Computed values

Compound & Symmetry & Case & Functional & Remark & Result & experimental value \\
\hline
monoclinic PtZn2O4 & Cm & - & r2SCAN & - & bulk modulus B0 174 GPa & - \\
hexagonal barium difluoride & P-62m & - & r2SCAN & - & density 5.47 g/cc; energy above the convex hull of competing phases 24 meV per atom; E_coh 5.42 eV/atom & BaF2 (Fm-3m): cohesive energy 366.7 kcal/mol; BaF2 (cubic, Fm-3m): density 4.893 g/cm³ (298 K) \\
FeTh8Ru7Te8 & F-43m & - & r2SCAN+rVV10 & - & ΔHf -0.77 eV/atom & - \\
trigonal cadmium hydroxide chloride & P-3m1 & - & r2SCAN & - & ΔHf -1.22 eV/atom & Cd(OH)Cl (P63mc): formation enthalpy -119 kcal/mol (298 K) \\
Sc3In3Se4S2 & P-3m1 & - & r2SCAN+rVV10 & - & density 4.94 g/cc; energy above the convex hull of competing phases 57 meV per atom; E_coh 4.54 eV/atom & - \\
orthorhombic niobium monoarsenide & Pmmn & - & r2SCAN & - & cell volume per atom 17.4 Å³ per atom & NbAs (I41md): volume 17.39 Å³/atom (diffraction) \\
Ca24Mg7AuO32 & C2/m & (11-1) surface & r2SCAN & - & surface energy 1.11 J m⁻² & - \\
CsBiMo2O8 & Pccm & (102) surface & r2SCAN & - & surface energy 0.24 J m⁻² & - \\
monticellite (CaMgSiO4) & Pnma & - & HSE06 & - & calculated Eg 6.55 eV & - \\
Sc5ZnSb3 & P63/mcm & - & r2SCAN+rVV10 & - & mean energy for a set of vacant lattice sites 1.13 eV & - \\
cubic TcCeBa2O6 & Fm-3m & - & r2SCAN+U & - & calculated Eg 1.04 eV & - \\
tetragonal Zr2CeC2N & P4/nmm & - & r2SCAN & the magnetic order is undecided & largest atomic magnetic moment 0.24 μ_B; μ_0M_s 0.04 T; abs((N_↑ − N_↓)/(N_↑ + N_↓)) at EF 43 %; E(lowest non-FM order) − E(FM) 2 meV per magnetic atom & - \\
BaVO2(PO4) & P21/c & - & r2SCAN & - & ΔHf -2.83 eV/atom & - \\
orthorhombic AlBiO3 & Pcca & - & a fit to the RPA's screening (on r2SCAN's bands) & - & screening wave vector 1.33 Å⁻¹ & - \\
orthorhombic VGaI2Br & Pnma & (001) surface & band alignment (HSE06, as a correction to r2SCAN+rVV10) & - & HSE06 limiting injection barrier from Si 0.06 eV; HSE06 hole injection barrier from silicon at the most stable surface 0.06 eV; ΔEc relative to Si (HSE06, lowest-energy surface) 1.29 eV & - \\
triclinic Sn2ZnCdO6 & P-1 & - & HSEsol & - & calculated Eg^dir 3.20 eV; calculated Eg^SOC 3.11 eV; density 6.93 g/cc; energy above the convex hull of competing phases 28 meV per atom & - \\
orthorhombic Bi4SrBa2Li4 & Immm & - & r2SCAN+rVV10 & - & density 6.41 g/cc; energy above the convex hull of competing phases -4 meV per atom; E_coh 3.04 eV/atom; density of states at the Fermi level 0.13 per eV per atom & - \\
BiTeOF7 & P-1 & - & r2SCAN+rVV10 & - & electron polaron level below the CBM 3.30 eV; self-trapping energy EST for electrons 1.53 eV; small electron polaron binding energy on a metal or metalloid site 1.53 eV & - \\
Cs2PdAu2 & Cmce & (001) surface & r2SCAN+rVV10 & - & work function φ 2.65 eV & - \\
orthorhombic HfPbS3 & Pnma & - & r2SCAN & - & calculated Eg^dir 1.73 eV & - \\
cubic BiIn3 & Pm-3m & (111) surface & r2SCAN+rVV10 & - & work function φ 4.05 eV & - \\
hexagonal Re4V3N5 & P-6m2 & - & r2SCAN & - & ΔHf -0.60 eV/atom & - \\
trigonal PbGe2O6 & P-31m & - & r2SCAN & - & magnetic moment per atom 0.00 μB per atom & - \\
Hf7Ta5N18 & P3 & (01-13) surface & r2SCAN & - & surface energy 1.72 J m⁻² & - \\
NaTaN2 & P41212 & interstitial He & r2SCAN & - & binding energy of a single interstitial He atom -0.73 eV; volume occupied by a single inserted He atom 4.6 Å³; M_tot(host cell + one He atom) − M_tot(host cell) 0.00 μ_B & - \\
K2S2 & P-62m & - & r2SCAN+rVV10 & - & density 1.98 g/cc; energy above the convex hull of competing phases -30 meV per atom; E_coh 3.12 eV/atom & density 1.89 g/cm³ (Na2O2 type, sample heated to 320 C under N2) \\
Sr4In & P21/c & - & r2SCAN & the magnetic order is undecided & magnetic moment per atom 0.18 μB per atom & - \\
rhombohedral TaInMg2O6 & R3 & - & PBEsol & - & density 6.52 g/cc; energy above the convex hull of competing phases 24 meV per atom & - \\
tetragonal cerium(IV) orthosilicate & I4_1/amd & (100) surface, on: anion & r2SCAN & - & H adsorption energy at an anion site -1.29 eV & - \\
orthorhombic Cu4ThLi & Cmmm & (021) surface & r2SCAN & - & surface energy 1.26 J m⁻² & - \\
monoclinic Mo5Bi14O36 & C2 & - & r2SCAN & - & cell volume per atom 15.2 Å³ per atom & - \\
HfTaCN & P63mc & - & r2SCAN & - & cell volume per atom 11.4 Å³ per atom & - \\